Calculated properties

BP (boron phosphide) (P6_3/mmc), 3 GPa
functional: rev-vdW-DF2
cell volume per atom: 15 Å3/atom
experimental value: BP (F-43m) at ambient pressure: volume 11.68 Å³/atom (diffraction)

CuFePt3Ni3 (P-4m2)
functional: PET-OMat-S (machine-learned potential)
cell volume per atom: 13 Å3/atom

ordered Ge0.9Si0.1 (I-4m2)
functional: PET-MAD-S 1.6 (machine-learned potential)
cell volume per atom: 23 Å3/atom

Nb2O5 (niobium pentoxide) (Pmmn), (010) biaxial strain, ε = +2.25%
functional: r2SCAN
cell volume per atom: 14 Å3/atom
experimental value: unstrained Nb2O5 (C2/c): volume 11.91 Å³/atom (diffraction)

ZrSe3 (zirconium triselenide) (P2_1/m)
functional: GFN1-xTB (tight binding)
cell volume per atom: 22 Å3/atom
experimental value: volume 23.89 Å³/atom (diffraction)

AuReO4 (I4_1/a)
functional: SevenNet-l3i5 (machine-learned potential)
cell volume per atom: 15 Å3/atom

Gd2AuSn4 (P-4m2), uniaxially strained by +1.2% along [100]
functional: SevenNet-l3i5 (machine-learned potential)
cell volume per atom: 27 Å3/atom

Ga3Al4P7 (R3m), ordered R3m structure with 29% unlike-atom pairs
functional: PBEsol
cell volume per atom: 20 Å3/atom